Computed values

When a P-for-C substitution (site 4 of 6) in C₆NbSi₅ [P3m1] (1 in every 24 substituted) is calculated with r2SCAN meta-GGA, the a-axis length is 3.141 Å, the c is 15.80 Å, the mean dopant–neighbour distance over the 4 closest atoms is 2.155 Å and the ΔV_atom/V_atom is 2.448 %. We ran DFT (PBE) on Ge substituting for P (next to 1 Al and 3 In) in In3AlP2As2 [R3m] (25% Ge) and found that its a-axis length is 4.211 Å, its c is 42.03 Å, its mean dopant–neighbour distance over the 4 closest atoms is 2.664 Å and its ΔV_atom/V_atom is 1.792 %. We ran DFT (PBEsol) on a Mg-for-Sn substitution (next to 3 Ge and 1 Si) in GeSiSn [P1] (1 in every 8 substituted) and found that its a-axis length is 4.067 Å, its unit-cell edge length b is 7.238 Å, its c is 11.08 Å, its mean dopant–neighbour distance over the 4 closest atoms is 2.609 Å and its ΔV_atom/V_atom is -0.573 %. When Br substituting for Se (site 2 of 2) in WSSe [P-6m2] (1 in 16) is calculated with PBE+D3(BJ), the a-axis length is 3.209 Å, the c is 24.91 Å, the mean dopant–neighbour distance over the 3 closest atoms is 2.602 Å and the ΔV_atom/V_atom is -0.388 %. We ran DFT (PBE) on PbSiO3 [Pm-3m] and found that its a-axis length is 3.743 Å. As measured, SbY (Fm-3m) has a = 6.165 Å (NaCl type). When rock-salt SbY [Fm3̄m] is calculated with DFT (PBEsol), the a-axis length is 6.114 Å. When a sheet of Bi2InSbTe6 is calculated with r2SCAN meta-GGA, the a-axis length is 4.344 Å, the unit-cell edge length b is 7.548 Å and the vertical height h between the lowest and highest atoms is 7.426 Å. When Y substituting for Ca (next to 1 Ge and 3 Si) in Sr2Ca2SiGe [Pmn21] (1 in 8) is calculated with DFT (PBEsol), the a-axis length is 4.900 Å, the unit-cell edge length b is 7.990 Å, the c is 9.010 Å, the mean dopant–neighbour distance over the 4 closest atoms is 2.934 Å and the ΔV_atom/V_atom is -0.606 %. We ran r2SCAN meta-GGA on CdS₂Te₂Zn₃ [Cmm2] and found that its a-axis length is 8.280 Å, its unit-cell edge length b is 8.372 Å and its c is 5.834 Å. We ran DFT (PBEsol) on N₂P₂Sn₃ [P2₁/m] and found that its a-axis length is 8.146 Å, its unit-cell edge length b is 3.924 Å and its c is 9.370 Å. When a (110) film of IrAl (about 11 Å thick) is calculated with DFT (PBEsol), the a-axis length is 2.989 Å, the unit-cell edge length b is 4.228 Å, the ⟨d_NN⟩ is 2.542 Å and the vertical height h between the lowest and highest atoms is 8.736 Å. We ran r2SCAN meta-GGA on Cd substituting for In in Sc4InN5 [I4/mmm] (1 in 5) and found that its a-axis length is 3.205 Å, its c is 22.89 Å, its mean dopant–neighbour distance over the 6 closest atoms is 2.370 Å and its ΔV_atom/V_atom is 0.264 %. When GeO₈Si₂Sn [Immm] is calculated with DFT (PBEsol), the a-axis length is 5.751 Å, the unit-cell edge length b is 6.153 Å and the c is 6.313 Å. In the lab, AsBr3Ca3 (Pm-3m) shows a = 5.91 Å. When AsBr₃Ca₃ [Pm3̄m] is calculated with r2SCAN meta-GGA, the a-axis length is 5.929 Å, the mass density is 3.465 g cm⁻³, the ⟨d_NN⟩ is 2.964 Å and the average nearest-neighbor distance around Ca (CN = 6) is 2.964 Å. When a Br-for-Se substitution (next to 3 Zr) in ordered Hf₀.₅Zr₀.₅Se₂ [P3̄m1] (6.25% Br-doped, under +1.5% (0001) epitaxial strain) is calculated with rev-vdW-DF2, the a-axis length is 3.784 Å, the c is 12.31 Å, the mean dopant–neighbour distance over the 3 closest atoms is 2.822 Å and the ΔV_atom/V_atom is 0.461 %. We ran DFT (PBE) on a (110) film of Mg2Si (about 11 Å thick) and found that its a-axis length is 4.497 Å, its unit-cell edge length b is 6.360 Å, its ⟨d_NN⟩ is 2.718 Å and its vertical height h between the lowest and highest atoms is 9.107 Å.